Computed values

| crystal | symmetry | case | functional | remark | cell volume per atom [Å^3/atom] | experimental value |
|---|---|---|---|---|---|---|
| ordered Sc₀.₂₅Al₀.₇₅N | Pm | biaxial ε_∥ = +3%, (100) plane | vdW-DF2 | - | 12 | - |
| Pd2AuCu2 | C2/m | - | DFT (PBEsol) | - | 14 | - |
| MnRh2Al | Fm-3m | - | DFT-LDA | - | 13 | - |
| NbWAl | Cmcm | - | PET-OMat-S (machine-learned potential) | - | 17 | - |
| BaIrF₆ | R3̄m | biaxial ε_∥ = +1.5%, (112̄0) plane | SevenNet-l3i5 (machine-learned potential) | - | 16 | unstrained BaIrF6 (R-3): volume 14.38 Å³/atom (293 K, diffraction) |
| Ba2AuN | R-3m | - | MACE-MPA-0 (machine-learned potential) | - | 29 | - |
| Zn₂In₃ | P3̄m1 | - | DFT-LDA | - | 22 | - |
| Z-phase TaCrN | P4/nmm | - | MACE-MPA-0 (machine-learned potential) | - | 11 | - |
| Ni₃Ge | P6₃/mmc | - | r2SCAN-L | - | 11 | - |
| Sr₃As₂ | P3̄m1 | - | vdW-DF3-opt2 | - | 32 | - |
| AgLaCu | P4/nmm | - | MS0 | - | 22 | - |
| TiVMo₂N₂ | Imm2 | - | PET-OMAD-S (machine-learned potential) | - | 11 | - |
| KRuO₃ | P2₁/m | - | DFT (PBEsol) | doubtful | 14 | - |
| Sn₃S₂Te | P3̄m1 | - | DFT (PBEsol) | - | 26 | - |
| W3MoS3Se5 | P3m1 | - | PET-OMAD-S+D3(BJ) (machine-learned potential) | - | 18 | - |
| CdIn₂GeO₆ | R3̄ | - | PET-MAD-S 1.6 (machine-learned potential) | - | 12 | - |
| LaNi₂P₂ | I4/mmm | at p = 2.5 GPa | MS0 | - | 15 | LaNi2P2 (I4/mmm) at ambient pressure: volume 15.47 Å³/atom (diffraction) |
| L12 TaCo3 | Pm-3m | +1.5% biaxial strain in the (001) plane | vdW-DF-cx | - | 12 | unstrained TaCo3 (Pm-3m): volume 12.36 Å³/atom (diffraction) |
| La₂ZrScGe₂ | Immm | - | PET-OMAD-S (machine-learned potential) | - | 25 | - |
| CsRbH2Se2 | Pm | - | r2SCAN meta-GGA | - | 32 | - |
| Cs₄Sr₄P₂BiAs | I4mm | - | DFT-LDA | - | 39 | - |
| stannite Cu2HgGeS4 | I-42m | -0.5% biaxial strain in the (110) plane | r2SCAN meta-GGA | - | 20 | unstrained Cu2HgGeS4 (I-42m): volume 19.84 Å³/atom (diffraction) |
| Ba3In2As4 | C2/c | - | DFT (PBEsol) | - | 31 | - |
| Zr3MnO | Pm-3m | - | HSE06 hybrid DFT | - | 18 | - |